Simulation summary

At the HSE level, CsSr(N3)Cl2 [Pm, monoclinic] shows a computed band gap of 5.50 eV.
At the HSE level, K2Pt [Fm-3m, cubic] shows a computed band gap of 2.27 eV.
At the HSE level, Sc(NH2)3 [P-1] shows a computed band gap of 4.22 eV.
According to HSE, KAuO2 [Cmcm] has a computed band gap of 3.31 eV.
At the HSE06 with spin-orbit coupling level, PdGeS [P213] shows a computed band gap of 0.53 eV.
According to GGA-PBEsol, BaHI [P4/nmm] has a computed band gap of 2.42 eV.
At the HSE level, NaSnN [P63mc] shows a computed band gap of 1.74 eV.
At the HSE level, elpasolite-type K2NaGaF6 shows a computed band gap of 8.71 eV.
According to evGW0, HAsO2 (metaarsenous acid) [P2_1, monoclinic] has a computed band gap of 6.51 eV.
At the r²SCAN level, PbAcTe [I4/mmm, tetragonal] shows a computed band gap of 0.00 eV.
At the DD-RSH-CAM with spin-orbit coupling level, CsICl2 [R-3m] shows a computed band gap of 4.60 eV.
Measurements on Li2O2 (P63/mmc) find an optical gap of 3.0 eV (powder, 295 K, UV/Vis diffuse reflectance). According to r²SCAN, Li2O2 (lithium peroxide) [C2/m, monoclinic] has a computed band gap of 3.28 eV.
According to HSE, YbMgS2 [R-3m, rhombohedral] has a computed band gap of 1.73 eV.
At the DD-r2SCANH with spin-orbit coupling level, Tl3AsO4 [Imm2] shows a computed band gap of 3.63 eV.
At the DD-r2SCANH with spin-orbit coupling level, Li4TiCuP3 [Imm2, orthorhombic] shows a computed band gap of 1.58 eV.
According to HSE, BaZnO2 (barium zincate) [P3_121, trigonal] has a computed band gap of 3.94 eV.
At the HSE level, Mg6SbAsN2 [Fm-3m, cubic] shows a computed band gap of 1.85 eV.
According to r²SCAN, Rb2NbOCl5 [Pc] has a computed band gap of 2.43 eV.
According to HSE, Hg2Ti2O(PO4)2 [I4/m] has a computed band gap of 2.14 eV.
At the r2SCAN+rVV10 level, KSi2P3 [C2/c, monoclinic] shows a computed band gap of 1.21 eV.
According to HSE, KICl2 (potassium dichloroiodate) [R-3m, rhombohedral] has a computed band gap of 3.20 eV.
Experimentally, BiSCl (Pnma) has a band gap of 1.9 eV (powder). According to HSE06+D3, demicheleite-(Cl) (BiSCl) [Pnma] has a computed band gap of 2.47 eV.
At the HSE level, InNbO3 [Fd-3m] shows a computed band gap of 0.00 eV.
At the HSE level, Cs2RbBiF6 [Fm-3m, cubic] shows a computed band gap of 6.10 eV.